## Gd3NaAs2S2 (R-3m)
r2SCAN+rVV10 results
formation energy from the elements: -1.88 eV atom⁻¹

## AuO4I (Cc)
DFT-PBE results
formation energy from the elements: -0.11 eV atom⁻¹

## Cr3F8 (P-1)
DFT-HSE06 results
formation energy from the elements: -2.98 eV atom⁻¹

## M-TaYO4
r2SCANh results
formation energy from the elements: -3.58 eV atom⁻¹
measured: formation enthalpy = -3.571 eV/atom (powder, 298 K, oxide melt solution calorimetry)

## IrPbNaF6 (P312)
DFT-r2SCAN results
formation energy from the elements: -2.23 eV atom⁻¹

## SnAgLu (P-62m)
DFT-PBE results
formation energy from the elements: -0.49 eV atom⁻¹

## RhMnH3 (R-3c)
DFT-r2SCAN results
formation energy from the elements: -0.15 eV atom⁻¹

## IrBaGe3 (I4mm)
DFT-PBE results
formation energy from the elements: -0.53 eV atom⁻¹

## CoRbCl3 (Pm-3m)
DFT-HSE06 results
formation energy from the elements: -1.57 eV atom⁻¹

## CoFeO5As (C2/c)
DFT-r2SCAN results
formation energy from the elements: -1.41 eV atom⁻¹

## KZnSb2 (P4/nmm)
r2SCAN+rVV10 results
formation energy from the elements: -0.32 eV atom⁻¹

## K2NaMoF6 (Fm-3m)
DFT-PBE results
formation energy from the elements: -2.63 eV atom⁻¹

## Ni2La2O5 (I4/mmm)
DFT-r2SCAN results
formation energy from the elements: -2.39 eV atom⁻¹

## Mn4Ag5O10 (P1)
r2SCAN+U results
formation energy from the elements: -1.14 eV atom⁻¹

## NbAl2LaSr2O9 (P-3m1)
DFT-r2SCAN results
formation energy from the elements: -3.38 eV atom⁻¹

## Ga10FeLa2 (I4/mmm)
DFT-r2SCAN results
formation energy from the elements: -0.46 eV atom⁻¹